Pb3Sn3Se2Te4 in C2/m
functional: TM
remark: doubtful: so small a gap may close between the k-points
calculated band gap: 0.1 eV

In4Se3 in Pnnm
functional: r²SCAN
cell volume per atom: 29 Å³/atom

L12 Fe3Ga in Pm-3m, -1.5% uniaxial strain along [111]
functional: r2SCAN+rVV10
average DOS within approximately ±0.2 eV of the Fermi level: 0.383 states/eV per atom
average band velocity magnitude at EF: 3.535 10⁵ m/s
near-EF spin polarization: -48.23 %
highest spin magnetic moment among all atomic sites: 2.528 μ_B
strain energy Es: 2.873 meV per atom
uniaxial normal stress (compression negative): -5.103 GPa
measured: unstrained Fe3Ga (Fm-3m): ordered moment = 2.5 μB (for Fe)

Nb-Ni compound Nb5Ni2 in I4/mmm
functional: HSEsol
cell volume per atom: 15 Å³/atom

magnesium silver titanium selenide (MgAg2TiSe4) in I-4
functional: AM05
formation energy per atom: -0.7 eV atom⁻¹

Co4ZnGaN2 in P-6m2
functional: PET-OMat-S (machine-learned potential)
bulk modulus B0: 186 GPa

Ta-Mo-Co compound TaMoCo6 in P-6m2
functional: r²SCAN
ρ: 11.47 g/cm3
average nearest-neighbor distance: 2.459 angstrom
a-axis lattice constant: 5.085 angstrom
length of lattice vector c: 4.077 angstrom
⟨dNN⟩ (Ta site, 12-fold coordination): 2.552 angstrom

Pb2ZnO2Cl2 in C2/m
functional: mBJ
directionally averaged hole effective mass (harmonic mean): 1.338 mₑ

yttrium silver selenide (YAgSe2) in R-3m, on the lattice of ScAgSe2
functional: r²SCAN
average nearest-neighbor distance: 2.802 angstrom
⟨dNN⟩ (Y site, 6-fold coordination): 2.801 angstrom

Ta-Os compound Ta5Os in P4/mmm
functional: PBEsol+SOC
average DOS within approximately ±0.2 eV of the Fermi level: 0.727 states/eV per atom

Au-Ag-Sn compound Au8AgSn2 in C2/m
functional: vdW-DF-cx
calculated band gap: 0.0 eV

hafnium palladium selenide (HfPd2Se6) in C2/m, +1% biaxial strain in the (010) plane
functional: r2SCAN+rVV10
a-axis lattice constant: 12.35 angstrom
unit-cell parameter b: 3.697 angstrom
length of lattice vector c: 10.44 angstrom
ρ: 6.769 g/cm3
average nearest-neighbor distance: 2.533 angstrom
distance from palladium to the closest atom in its first coordination shell: 2.483 angstrom